We ran DFT-PBEsol on SrMnRuAs₂ (space group F222, No. 22) (remark: not the ground state) and found that its polycrystalline P-wave velocity is 4.365 km s⁻¹, its transverse acoustic velocity vT in polycrystalline form is 2.317 km s⁻¹ and its θD from elastic constants is 289.8 K.
We ran DFT-HSE06 on ZrPtGa (space group P63/mmc) (+1.5% uniaxial strain along [11-20]) and found that its volume per atom is 17.2 Å³ per atom.
When Ga₃NPSb (space group P3m1, No. 156) (under +1.5% shear between [0001] and [112̄0]) is calculated with DFT-r2SCAN, the average nearest-neighbour interatomic distance is 2.212 angstrom, the shortest Sb nearest-neighbour distance is 2.529 angstrom and the longest Sb bond length in the first coordination shell is 2.697 angstrom.
We ran DFT-HSE06 on Zn₄TaNbN₆ (space group C2, No. 5) and found that its bulk modulus B0 is 165 GPa.
When AgAlO2 (space group P63/mmc) (+3% uniaxial strain along [0001], other dimensions held) is calculated with DFT-PBEsol, the theoretical band-gap energy is 1.28 eV. As measured, unstrained AgAlO2 (β, cristobalite type) has a band gap of 2.83 eV.
When BaCa (space group P4/mmm, No. 123) is calculated with DFT-r2SCAN, the ρab (phonon-limited, 300 K) is 94.79 μΩ-cm, the e-ph resistivity at 300 K (I ∥ c) is 94.87 μΩ-cm, the electron-phonon coupling constant λ is 0.499 and the average distance an electron travels between collisions at 300 K is 3.090 nm.
When CdHg₂S₃ (space group P3m1, No. 156) is calculated with DFT-PBEsol, the lowest Γ-point phonon frequency excluding acoustic modes (imaginary reported as negative) is 23.64 cm⁻¹.
When wurtzite CdTe (under biaxial strain of +3% in the (112̄0) plane, other dimensions fixed) is calculated with DFT-PBEsol (remark: without LO-TO splitting), the highest Γ-point phonon frequency is 129 cm⁻¹. In the lab, unstrained CdTe (F-43m) shows a highest zone-centre phonon of 141 cm⁻¹ (Raman scattering).
We ran DFT-r2SCAN on Sn3PbS2Se2 (space group C2/m) (remark: doubtful: the cells may differ in a second way, such as a distortion that only some of them made, so their differences needn't come from the stated change) and found that its highest phonon frequency at q = 0 for the cell used in the calculation is 201.0 cm⁻¹.
We ran DFT-r2SCAN on Ca2VAsO7 (space group Cm) (-0.5% uniaxial strain along [100]) (remark: without LO-TO splitting) and found that its highest Γ-point phonon frequency is 940 cm⁻¹.
When Sr₂PdGa₃ (space group P6̄m2, No. 187) is calculated with SevenNet-0 (machine-learned potential), the lowest Γ-point phonon frequency excluding acoustic modes (imaginary reported as negative) is 23.81 cm⁻¹.
We ran PET-OMat-S (machine-learned potential) on Fe₂CuAl₃ (space group P4/mmm, No. 123) (+1.5% uniaxial strain parallel to [110]) and found that its energy relative to the unstrained structure is 1.959 meV atom⁻¹ and its tension-positive uniaxial stress is 3.455 GPa.
When ZrPt₂S₂Se₄ (space group C2/m, No. 12) is calculated with rVV10, the hole effective mass (harmonic mean over directions) is 0.671 mₑ.
We ran OFR2 on CaP₄ (space group P2₁/c, No. 14) (remark: doubtful: it includes the strain energy of another functional's geometry) and found that its formation energy per atom is -0.53 eV atom⁻¹.
When Ba4Se3Te (space group I4/mmm) is calculated with DFT-PBEsol, the volume per atom is 36.9 Å³ per atom.
When Ag₂SnSTe₂ (space group P3m1, No. 156) is calculated with MVS, the theoretical band-gap energy is 0.00 eV.